First-principles data

We ran PET-OMat-S (machine-learned potential) on a neutral O vacancy in stishovite (SiO2) [P42/mnm] (24-atom cell, Si-rich) and found that its formation energy E_f is 2.5 eV.
When the alpha-WSi₂ (110) surface (4.6 Å thick) is calculated with PBE, the average nearest-neighbor distance is 2.553 Å, the film thickness (nucleus to nucleus) is 2.453 Å and the min. internuclear distance is 2.553 Å.
We ran PBE+D2 on the MgScAlO₄ (11-20) surface [R3m, #160] (8.2 Å thick) and found that its valence band maximum below the vacuum level is 5.7 eV.
We ran MEAM (force field) on the NiAl₅ (100) surface [C2/m, #12] (6.7 Å thick) and found that its E_surf is 0.6 J/m2.
We ran rev-vdW-DF2 on the neutral S vacancy (V_S) (6-fold site) in Ti₂OSSe [P-6m2, #187] (30 atoms/cell) and found that its mean outward NN displacement Δr around the defect is 0.053 Å and its displacement d_max of the most displaced host atom is 0.091 Å.
We ran PBE+D3(BJ) on a sheet of Sn3Se2S4 [P-1] (1 layer) (remark: doubtful) and found that its me* is 0.36 m_0.
When the neutral As vacancy (V_As) (site 3 of 4) in Al₆PAs₄Sb [P3m1, #156] (48-atom cell, μi = μi(pure element)) is calculated with PBEsol (remark: doubtful: it includes the strain energy of another functional's geometry), the formation energy E_f is 3.9 eV.
We ran LDA on the KNaI₂ (11-20) surface [R-3m, #166] (4.7 Å thick) and found that its EA is 1.5 eV.
We ran PBE on Li₂Ag₂Sn₂SbAs₃ [Fmm2, #42] and found that its theoretical density is 5.442 g cm⁻³, its average nearest-neighbor distance is 2.681 Å, its lattice parameter a is 8.967 Å, its b lattice parameter is 9.099 Å, its length of lattice vector c is 12.17 Å and its avg. distance from Sb to its 6 NNs is 2.868 Å.
We ran EAM (force field) on the L12 Ni₃Fe (111) surface [Pm-3m, #221] (8.1 Å thick) and found that its E_surf is 1.7 J/m2.
We ran PBEsol on the SnPbGe₂ (100) surface [Pmn2₁, #31] (4.4 Å thick) and found that its valence band maximum below the vacuum level is 4.5 eV.
When substitutional Se on the S site (Se_S) in Sb₂STe₂ [R3m, #160] (substituted fraction x = 1/7) is calculated with SevenNet-l3i5+D3(BJ) (machine-learned potential), the substitution energy is 0.1 eV.
When the LiAlS₂ (11-20) surface [R3m, #160] (11.3 Å thick) is calculated with PBE+D3 (remark: doubtful: it includes the strain energy of another functional's geometry), the E_surf is 0.5 J/m2.
We ran PBE on Hf₂PtCu [P4/mmm, #123] and found that its cell volume per atom is 18 Å3/atom.
We ran PBEsol on the Al₃NPAs (010) surface [Imm2, #44] (7.4 Å thick) and found that its calculated bandgap is 0.7 eV.
We ran PBEsol on the CuNiSeTe (11-20) surface [R3m, #160] (5.5 Å thick) and found that its E_surf is 0.7 J/m2.
We ran PBE on the (111) surface of antifluorite Mg2Sn [Fm-3m] (7.8 Å film) (remark: doubtful: it includes the strain energy of another functional's geometry) and found that its E_surf is 0.4 J/m2.
When substitutional Si on the Al site (Si_Al) in α-CuAlCl₄ (substituted fraction x = 1/4) is calculated with LDA, the calculated largest gap near EF is 1.341 eV and the calculated E_LUMO − E_HOMO is 0.245 eV. Measurements on undoped CuAlCl4 (P-42c) find an optical gap of 4.3 eV (powder, diffuse reflectance edge).
We ran PW91 on the In₃PAs₂ (010) surface [Imm2, #44] (12.8 Å thick) and found that its calculated min. direct gap is 0.814 eV. Measurements on bulk In3PAs2 (alloy, F-43m) find a band gap of 0.7 eV (0 K, transmission edge and photoluminescence).
When the neutral Sb vacancy (V_Sb) (8-fold site) in CuHf₂Sb₃ [P-4m2, #115] (24 atoms/cell) is calculated with PBE, the density of states within about 0.4 eV of the Fermi energy is 0.582 states/eV per atom.
We ran PBE on the In₂GaAlP₄ (010) surface [Cm, #8] (4.0 Å thick) (remark: doubtful: it includes the strain energy of another functional's geometry) and found that its E_surf is 0.5 J/m2.
We ran r2SCAN on the (110) surface of CdO [F-43m] (10.8 Å film) and found that its valence band maximum below the vacuum level is 5.8 eV.
When Hf₂TiCN₂ [I4/mmm, #139] is calculated with LDA (remark: doubtful: it includes the strain energy of another functional's geometry), the ΔHf is -1.8 eV/atom.
When a 2D sheet of SnPtS₂Se₂ [Pm, #6] (1-layer) is calculated with LDA, the calculated bandgap is 0.8 eV.